First-principles data

According to rVV10, C2H5Cl in P21/c (1 GPa) has a theoretical band gap Eg of 5.3 eV.
At the DFT (r2SCAN) level, AlO8RbSe2 in P-3m1 (8 GPa) (remark: doubtful) shows a mh* (harmonic average over directions) of 2.963 m_e.
According to PBEsol+DMFT, Mn2Se6Ti in P-3m1 (at the lattice parameters of TiMn2S6) has a largest lasting magnetic moment of any d shell in the paramagnetic regime of 2.580 μ_B and a max. instantaneous d moment of 2.946 μ_B.
According to DFT (r2SCAN), Ba3Lu2S6 in I4/mmm has a mh* (harmonic average over directions) of 0.704 m_e and a median of the energy distribution of optical transitions of 6.281 eV.
Measurements on unstrained Fe2AlB2 (Cmmm) find an ordered moment of 1.22 μB (for Fe, 5 K, SQUID saturation magnetization per Fe atom). According to MS-PBEl, Fe2AlB2 in Cmmm (+1.2% uniaxial strain along [100]) has a DOS within ~0.2 eV of EF of 0.212 states/eV per atom, an electron spin polarization in an energy window around EF of 20.88 %, a maximum atom-resolved spin moment of 1.495 μ_B, a total energy per atom referenced to zero strain of 1.508 meV per atom and a uniaxial stress (tension positive) of 4.498 GPa.
At the BEEF-vdW level, N5VZr4 in R-3m shows an enthalpy of formation of -1.5 eV atom⁻¹.
According to OFR2, Fe4MnPdPt2 in Pmmm has a total magnetic moment per atom of 2.0 μB/atom.
According to DFT (r2SCAN), Sn3SiC in Ima2 (remark: doubtful) has a DOS within ~0.2 eV of EF of 0.287 states/eV per atom.
At the PET-MAD-S 1.6 (machine-learned potential) level, AgAlZr in Imma (remark: without LO-TO splitting) shows an ω_max(Γ) of 380 cm⁻¹.
At the DFT-PBEsol level, GaO3Y in Pm-3m shows an average volume per atom of 11 Å³ per atom.
At the MACE-MPA-0 (machine-learned potential) level, Al4CuIr5 in P4/mmm ((001) biaxial strain, ε = -1.5%) shows an average volume per atom of 13 Å³ per atom.
Experimentally, Os2Y (P63/mmc) has a formation enthalpy of -74.4 kJ/mol (powder, direct synthesis calorimetry at 1473 K). According to PET-OMat-S (machine-learned potential), Os2Y in Fd-3m has an enthalpy of formation of -0.3 eV atom⁻¹.
At the PET-OMat-S (machine-learned potential) level, Au3Mo4O12 in Im-3 ((001) biaxial strain, ε = -2%) shows a total energy per atom referenced to zero strain of 8.529 meV per atom and a mean in-plane normal stress in the tension-positive convention of -5.122 GPa.
According to DFT-PBEsol, CuOSSc in R3m has an elastic stiffness c33 of 313.4 GPa, an elastic stiffness c44 of 2.52 GPa and a Poisson's ratio (Voigt–Reuss–Hill average) of 0.403.
In the lab, C14H8Hg2I4S6 (P-1) shows a volume of 17.91 Å³/atom (100 K, diffraction). According to PET-OMat-S+D3(BJ) (machine-learned potential), C14H8Hg2I4S6 in P-1 has an average volume per atom of 18 Å³ per atom.
At the WC level, GeIr2Mn in Fm-3m shows an enthalpy of formation of -0.1 eV atom⁻¹.
At the DFT (r2SCAN) level, Mo3RhPt2 in P3m1 shows an average volume per atom of 15 Å³ per atom.
According to PET-OMat-S+D3(BJ) (machine-learned potential), Cd2HgSSe2 in Cm has an enthalpy of formation of -0.4 eV atom⁻¹.
At the rev-vdW-DF2 level, PdO2F2 in P-1 (+1.6% biaxial strain in the (100) plane) shows a me* of 2.05 m_e.
According to DFT (LDA), CoMoRu3Ti3 in P4mm (remark: doubtful) has an E_MCA (positive: easy axis, negative: easy plane) of -0.002 meV per atom, a K_MCA (> 0 for an easy axis) of -0.022 MJ/m³ and a local orbital moment on the most magnetic species of 0.034 μ_B.
At the r2SCAN+rVV10 level, GeI2O2Sn in P4mm (at the lattice parameters of GeSnO2Br2) shows a mean NN distance of 2.452 Å and an I-site bond distance averaged over the first neighbor shell of 3.384 Å.
According to DFT (r2SCAN), Te3Ti in P4/mmm ((110) biaxial strain, ε = +1%) has an average volume per atom of 29 Å³ per atom.
According to DFT (r2SCAN), Bi2GaIS4 in C2/m (at the lattice parameters of Bi2InS4I) has a mh* (harmonic average over directions) of 0.875 m_e.
At the RPA@PBEsol level, AgFe4Hf in F-43m (remark: doubtful: it includes the strain energy of another functional's geometry) shows an enthalpy of formation of 0.0 eV atom⁻¹.